Calculated properties

With phonons alone in r2SCAN, at 300 K, we obtain for AlMg3O2 (space group P63/mmc) (spin-orbit: if heavy) an electron-phonon resistivity ρe-ph at T = 300 K of 8.81 μΩ cm and a conduction-electron mean free path at 300 K calculated with r2SCAN plus any correction for spin-orbit interaction of 18.2 nm.
Calculations on FeCo6Ni (space group Fm-3m) with phonons alone in PBEsol, with the spins held in order, at 300 K yield an electron-phonon resistivity ρe-ph at T = 300 K of 2.59 μΩ cm and a phonon-limited electron mean free path at 300 K of 57.1 nm.
With phonons alone in r2SCAN, at 300 K, we obtain for Sc6C2O2N (space group C2/m) (spin-orbit: if heavy) an electron-phonon resistivity ρe-ph at T = 300 K of 20.05 μΩ cm and a conduction-electron mean free path at 300 K calculated with r2SCAN plus any correction for spin-orbit interaction of 15.2 nm.
Calculations on Ti2B2N (space group R-3m) (spin-orbit: if heavy) with phonons alone in r2SCAN, at 300 K yield an electron-phonon resistivity ρe-ph at T = 300 K of 17.07 μΩ cm and a conduction-electron mean free path at 300 K calculated with r2SCAN plus any correction for spin-orbit interaction of 6.0 nm.
With phonons alone in PBEsol, with the spins held in order, at 300 K, we obtain for CoFe3Hf2 (space group R-3m) an electron-phonon resistivity ρe-ph at T = 300 K of 31.57 μΩ cm and a phonon-limited electron mean free path at 300 K of 4.6 nm.
Calculations on L12 PdNi3 with phonons alone in PBEsol, with the spins held in order, at 300 K yield an electron-phonon resistivity ρe-ph at T = 300 K of 2.13 μΩ cm and a phonon-limited electron mean free path at 300 K of 61.7 nm.
With phonons alone in PBEsol, with the spins held in order, at 300 K, we obtain for Co6Mn5Ge (space group Immm) an electron-phonon resistivity ρe-ph at T = 300 K of 31.13 μΩ cm.
Calculations on Mg2Al7O (space group R-3m) (spin-orbit: if heavy) with phonons alone in r2SCAN, at 300 K yield an electron-phonon resistivity ρe-ph at T = 300 K of 7.30 μΩ cm and a conduction-electron mean free path at 300 K calculated with r2SCAN plus any correction for spin-orbit interaction of 14.0 nm.
Calculations on Sc4GaS3 (space group Pm-3m) (spin-orbit: if heavy) with phonons alone in r2SCAN, at 300 K yield an electron-phonon resistivity ρe-ph at T = 300 K of 33.77 μΩ cm and a conduction-electron mean free path at 300 K calculated with r2SCAN plus any correction for spin-orbit interaction of 9.1 nm.
Calculations on Mo2VTa (space group Fm-3m) (spin-orbit: if heavy) with the Boltzmann equation for a metal (on r2SCAN's electron-phonon coupling, with PBEsol's spin-orbit correction) yield an electron-phonon resistivity ρe-ph at T = 300 K of 6.19 μΩ cm, a r2SCAN electron-phonon resistivity at 300 K in the lowest-resistivity direction, including any SOC correction of 6.19 μΩ cm, a resistivity along the most resistive direction divided by that along the least resistive (r²SCAN, any spin-orbit correction included) of 1.00, a conduction-electron mean free path at 300 K calculated with r2SCAN plus any correction for spin-orbit interaction of 11.7 nm, an electron transport relaxation time τtr at 300 K (Drude model, r2SCAN, incl. any SOC correction) of 13.8 fs and a ρ(300 K) for 8 nm × 8 nm wire (r2SCAN, SOC-corrected where applicable) of 15.2 μΩ cm.
With phonons alone in r2SCAN, at 300 K, we obtain for Sc3AsSe2 (space group R-3m) (spin-orbit: if heavy) an electron-phonon resistivity ρe-ph at T = 300 K of 26.81 μΩ cm and a conduction-electron mean free path at 300 K calculated with r2SCAN plus any correction for spin-orbit interaction of 7.3 nm.
With the Boltzmann equation for a metal (on r2SCAN's electron-phonon coupling, with PBEsol's spin-orbit correction), we obtain for AlB2-type tantalum diboride (space group P6/mmm) (spin-orbit: if heavy) an electron-phonon resistivity ρe-ph at T = 300 K of 12.86 μΩ cm, a r2SCAN electron-phonon resistivity at 300 K in the lowest-resistivity direction, including any SOC correction of 12.50 μΩ cm, a resistivity along the most resistive direction divided by that along the least resistive (r²SCAN, any spin-orbit correction included) of 1.04, a conduction-electron mean free path at 300 K calculated with r2SCAN plus any correction for spin-orbit interaction of 5.3 nm, an electron transport relaxation time τtr at 300 K (Drude model, r2SCAN, incl. any SOC correction) of 4.6 fs and a ρ(300 K) for 8 nm × 8 nm wire (r2SCAN, SOC-corrected where applicable) of 19.4 μΩ cm. Experiment gives TaB2 (P6/mmm) a resistivity of 14 μΩ cm (295 K, handbook value).
With phonons alone in r2SCAN, at 300 K, we obtain for Al3Zr5C7 (space group P3m1) (spin-orbit: if heavy) an electron-phonon resistivity ρe-ph at T = 300 K of 30.26 μΩ cm and a conduction-electron mean free path at 300 K calculated with r2SCAN plus any correction for spin-orbit interaction of 15.7 nm.
With the Boltzmann equation for a metal (on r2SCAN's electron-phonon coupling, with PBEsol's spin-orbit correction), we obtain for Nb2HfC3 (space group P-3m1) (spin-orbit: if heavy) an electron-phonon resistivity ρe-ph at T = 300 K of 28.79 μΩ cm, a r2SCAN electron-phonon resistivity at 300 K in the lowest-resistivity direction, including any SOC correction of 27.76 μΩ cm, a resistivity along the most resistive direction divided by that along the least resistive (r²SCAN, any spin-orbit correction included) of 1.12, a conduction-electron mean free path at 300 K calculated with r2SCAN plus any correction for spin-orbit interaction of 4.5 nm, an electron transport relaxation time τtr at 300 K (Drude model, r2SCAN, incl. any SOC correction) of 6.0 fs and a ρ(300 K) for 8 nm × 8 nm wire (r2SCAN, SOC-corrected where applicable) of 41.8 μΩ cm.
Calculations on AlV2Ti2C3 (space group P63/mmc) (spin-orbit: if heavy) with phonons alone in r2SCAN, at 300 K yield an electron-phonon resistivity ρe-ph at T = 300 K of 23.97 μΩ cm and a conduction-electron mean free path at 300 K calculated with r2SCAN plus any correction for spin-orbit interaction of 8.6 nm.
With the Boltzmann equation for a metal (on r2SCAN's electron-phonon coupling, with PBEsol's spin-orbit correction), we obtain for Hf3MgN4 (space group Pm-3m) (spin-orbit: if heavy) an electron-phonon resistivity ρe-ph at T = 300 K of 16.50 μΩ cm, a r2SCAN electron-phonon resistivity at 300 K in the lowest-resistivity direction, including any SOC correction of 16.50 μΩ cm, a resistivity along the most resistive direction divided by that along the least resistive (r²SCAN, any spin-orbit correction included) of 1.00, a conduction-electron mean free path at 300 K calculated with r2SCAN plus any correction for spin-orbit interaction of 7.9 nm, an electron transport relaxation time τtr at 300 K (Drude model, r2SCAN, incl. any SOC correction) of 6.6 fs and a ρ(300 K) for 8 nm × 8 nm wire (r2SCAN, SOC-corrected where applicable) of 25.0 μΩ cm.
Calculations on ReTcO6 (space group Fm-3m) (spin-orbit: if heavy) with the Boltzmann equation for a metal (on r2SCAN's electron-phonon coupling, with PBEsol's spin-orbit correction) yield an electron-phonon resistivity ρe-ph at T = 300 K of 7.92 μΩ cm, a r2SCAN electron-phonon resistivity at 300 K in the lowest-resistivity direction, including any SOC correction of 7.92 μΩ cm, a resistivity along the most resistive direction divided by that along the least resistive (r²SCAN, any spin-orbit correction included) of 1.00, a conduction-electron mean free path at 300 K calculated with r2SCAN plus any correction for spin-orbit interaction of 17.3 nm, an electron transport relaxation time τtr at 300 K (Drude model, r2SCAN, incl. any SOC correction) of 20.8 fs and a ρ(300 K) for 8 nm × 8 nm wire (r2SCAN, SOC-corrected where applicable) of 14.9 μΩ cm.
With phonons alone in PBEsol, with the spins held in order, at 300 K, we obtain for FeBe2 (space group Fd-3m) an electron-phonon resistivity ρe-ph at T = 300 K of 6.95 μΩ cm and a phonon-limited electron mean free path at 300 K of 26.1 nm.
With phonons alone in PBEsol, with the spins held in order, at 300 K, we obtain for GaNi12Co3 (space group Im-3m) an electron-phonon resistivity ρe-ph at T = 300 K of 3.55 μΩ cm and a phonon-limited electron mean free path at 300 K of 41.5 nm.